Calculated properties

| crystal | space group | system | experiment | functional | remark | result |
|---|---|---|---|---|---|---|
| tetragonal Co₂RhInC | P4/mmm | - | - | PBEsol | - | cell volume per atom 11.7 Å³ per atom |
| orthorhombic hafnium disulfide | Pca2₁ | - | - | MACE-MPA-0+D3(BJ) (machine-learned potential) | - | formation energy -1.58 eV/atom |
| K5PtCuO2 | P4/mmm | on the lattice of K5PtAuO2 | - | sX-LDA | - | calculated lowest direct band-gap energy E_dir 0.886 eV |
| orthorhombic bismuth antimonate | Cmmm | - | BiSbO4 (C2/c): volume = 12.86 Å³/atom (293 K, diffraction) | PBEsol | - | cell volume per atom 14.3 Å³ per atom |
| monoclinic NiLaBaSbO₆ | Cm | - | - | PET-OMat-S (machine-learned potential) | - | cell volume per atom 13.5 Å³ per atom |
| γ-palladium chloride | - | - | - | optPBE-vdW | - | calculated lowest direct band-gap energy E_dir 0.844 eV |
| rhombohedral Zr₃PtS₆Se₂ | R3̄m | +1.6% uniaxial strain along [0001] | - | LAK | - | calculated lowest direct band-gap energy E_dir 0.958 eV |
| TaCo4Au | F-43m | no spin | - | HSE06 | doubtful: it includes the strain energy of another functional's geometry | E − E(FM start) 830.0 meV per Co atom |
| tetragonal Ga₂Hf₃ | P4/mbm | +1% biaxial strain in the (001) plane | - | WC | - | density of states within about 0.2 eV of the Fermi energy 1.047 states/eV per atom |
| CaWO3 | P21/c | - | - | PBEsol | - | calculated VBM–CBM gap 0.00 eV |
| TlYbSe2 | P63/mmc | - | - | ωB97X | 4f levels left out | calculated VBM–CBM gap 5.22 eV |
| TaCo2 | Fd-3m | +0.75% biaxial strain in the (001) plane | - | HSE06 | - | calculated VBM–CBM gap 0.00 eV |